Simulation summary

PET-MAD-S 1.6 (machine-learned potential) run on orthorhombic Cd2SnMgO4 (No. 25), +0.8% biaxial strain parallel to (001) finished: V/N = 15.6 A^3/atom
PBE+D3(BJ) run on H4CaMgO4 (C2/m) finished: V/N = 9.3 A^3/atom
SevenNet-l3i5 (machine-learned potential) run on Hf3ZrO8 (Pmm2), +3% uniaxial strain along [010] finished: V/N = 11.5 A^3/atom
PBE run on orthorhombic PbRu3O8 (No. 65) finished: V/N = 11.6 A^3/atom
CHGNet 0.3.0 (machine-learned potential) run on α-GeTe (No. 160), -0.8% biaxial strain parallel to (11-20) finished: V/N = 27.1 A^3/atom; vs measured: unstrained GeTe (Fm-3m): volume = 26.81 Å³/atom (diffraction)
PBE+D3(BJ) run on trigonal Zn2SeTe (No. 156) finished: V/N = 26.1 A^3/atom
PBEsol run on alpha-WSi2, -0.5% biaxial strain parallel to (001) finished: V/N = 13.3 A^3/atom; vs measured: unstrained WSi2 (I4/mmm): volume = 13.48 Å³/atom (diffraction)
PBE+D3(BJ) run on monoclinic NbPtS4 (No. 10) finished: V/N = 18.9 A^3/atom
LDA run on orthorhombic SrTiO3 (No. 38), uniaxial [001] strain of +3% finished: V/N = 11.7 A^3/atom; vs measured: unstrained SrTiO3 (Pm-3m): volume = 11.91 Å³/atom (diffraction)
PBE run on orthorhombic GaAl4As5 (No. 44) finished: V/N = 23.8 A^3/atom
r2SCAN run on tetragonal LaYSc2O6 (No. 123) finished: V/N = 13.0 A^3/atom
PBE run on monoclinic MgZn3O4 (No. 8), uniaxial [001] strain of -1% finished: V/N = 12.3 A^3/atom
PBEsol run on GeSnSi4N8 (P1), -2.4% uniaxial strain along [100] finished: V/N = 10.6 A^3/atom
PBEsol run on tetragonal CdHgSTe (No. 123), under 3 GPa pressure finished: V/N = 22.9 A^3/atom
SevenNet-l3i5 (machine-learned potential) run on orthorhombic HfNb2TiO8 (No. 25) finished: V/N = 11.0 A^3/atom
PBE+D3 run on w-BN (P63mc), -3% uniaxial strain along [11-20] finished: V/N = 5.8 A^3/atom; vs measured: unstrained BN (F-43m): volume = 5.91 Å³/atom (diffraction)
PBE run on monoclinic Cd8S2Se3Te3 (No. 6) finished: V/N = 31.1 A^3/atom
PBEsol run on CaCu5-type SrCu5 finished: V/N = 15.2 A^3/atom; vs measured: volume = 16.21 Å³/atom (diffraction)
LDA run on orthorhombic CsO3Cl (No. 31) finished: V/N = 16.8 A^3/atom; vs measured: CsO3Cl (R3m): volume = 19.67 Å³/atom (298 K, diffraction)
WC run on sphalerite (ZnS), uniaxial [111] strain of +1.6% finished: V/N = 19.4 A^3/atom; vs measured: unstrained ZnS (F-43m): volume = 19.09 Å³/atom (diffraction)
PET-OMat-S (machine-learned potential) run on cubic Ba2FeSnO6 (No. 225) finished: V/N = 14.1 A^3/atom
PET-OMat-S (machine-learned potential) run on rhombohedral MgZnSe2 (No. 160), under 0.5 GPa pressure finished: V/N = 25.0 A^3/atom
rev-vdW-DF2 run on orthorhombic SnReS2Te2 (No. 31) finished: V/N = 24.6 A^3/atom
MACE-MPA-0 (machine-learned potential) run on cubic Sr2TiGeO6 (No. 225) finished: V/N = 11.8 A^3/atom